Computed values

When the neutral $\mathrm{Hf_{Zr}}$ defect in HfZrCN (R3m) (relative to the pure elements, supercell of 28 atoms) is calculated with PBE, the formation enthalpy is -0.11 eV.
We ran HSE06@PBE on an ultrathin sheet of GeSe and found that its ionization potential is 4.81 eV.
We ran LDA on YNi$_2$B$_2$C (100) (I4/mmm) (thickness t = 7.1 Å) and found that its surface energy γ is 2.67 J/m2.
We ran PET-MAD-S 1.6 (machine-learned potential) on Zr$_3$CN (R3c) and found that its elastic stiffness constant C$_{44}$ is 107.9 GPa and its Poisson's ratio (Hill) is 0.230.
When TaNb$_2$P$_3$ (010) (Cc) (thickness t = 21.1 Å) is calculated with PBEsol, the workfunction is 4.09 eV.
We ran PBE on P substituting for Ge in SnPbGe2 (P-4m2) (12.5% P) and found that its lattice parameter a is 4.470 Å, its cell parameter along the c axis is 6.353 Å, its avg. dopant–NN distance (4 neighbors) is 2.741 Å and its per-atom volume change ΔV/V$_0$ is -0.153 %.
We ran PBE on the (010) surface of SnSi5 (Imm2) (17.8 Å film, hydrogen-capped) and found that its ionization potential is 4.29 eV.
When the neutral $\mathrm{V_{Sc}}$ defect (site 2 of 3) in Sc$_5$In$_2$N$_7$ (C2/m) (supercell of 42 atoms) is calculated with r2SCAN (remark: doubtful: the moment doesn't fit the electron count, so bands are partly filled on this k-mesh), the net spin magnetic moment per cell is 2.444 μB and the maximum site-projected spin moment is 0.333 μB.
When CaPd$_2$Ge$_2$ (100) (I4/mmm) (thickness t = 8.7 Å) is calculated with optB88-vdW, the workfunction is 4.27 eV.
We ran PBE on the (100) surface of Cd4HgTe5 (Imm2) (7.0 Å film) and found that its mean nearest-neighbour distance is 2.824 Å, its distance between the top and bottom atomic planes of the slab is 5.135 Å and its minimum atomic pair distance r$_{min}$ is 2.808 Å.
We ran LDA on wurtzite ZnS and found that its lattice parameter a is 3.729 Å, its cell parameter along the c axis is 6.129 Å, its density ρ is 4.383 g cm⁻³, its mean nearest-neighbour distance is 2.288 Å and its minimum atomic pair distance r$_{min}$ is 2.288 Å. In experiments on it, a = 3.819, c = 6.246 Å (wurtzite) and the density is 4.09 g/cm³ (wurtzite 2H, X-ray density).
We ran PBEsol on LiGeTaO5 (C2/c) and found that its mean atomic volume is 12.6 Å^3/atom. Experiment gives it a volume of 12.53 Å³/atom (293 K, diffraction).